Calculated properties

Pb₅S₄Se₂Sn [P2/m], neutral Sn on the Se site (Sn(Se)) (site 1 of 2), vs. pure elements, 24 atoms/cell by PET-MAD-S 1.6 (machine-learned potential) -> formation energy 2.52 eV
fcc copper by revTPSS -> calculated band gap 0.00 eV [experimental value: band gap 0 eV (a metal, no gap)]
AuCuSnBi [P3m1], (11-20) surface, 6.5 Å film by DFT-LDA (remark: doubtful: it includes the strain energy of another functional's geometry) -> surface energy 0.95 J/m²
matlockite-type BrFPb, substitutional S on the Br site (S(Br)), 1 out of 8 by GGA-PBE -> net spin moment of the cell 0.999 μB, largest spin moment on one atom 0.388 μB
HfSnO4 [P-4m2] by GGA-PBEsol -> hole mass (harmonic mean over directions) 1.707 m_e, highest zone-centre vibration of the computed cell 731.4 cm⁻¹
rock-salt strontium sulfide by r2SCAN+D3(BJ) -> volume 27.2 Å³ per atom [experimental value: volume 27.26 Å³/atom (diffraction)]
ClHLi₂(101̄0) surface [R3̄m], film thickness 5.8 Å by PBE+D3(BJ) -> ionization potential 5.36 eV
LiNaSb₂Se₄ [Cm], substitutional Pb on the Li site (Pb(Li)), 1 out of 4 by GGA-PBEsol -> lattice constant a 5.795 Å, lattice constant b 5.786 Å, lattice constant c 11.80 Å, mean distance from the doped site to its 6 nearest neighbours 3.006 Å, change in volume per atom 2.109 %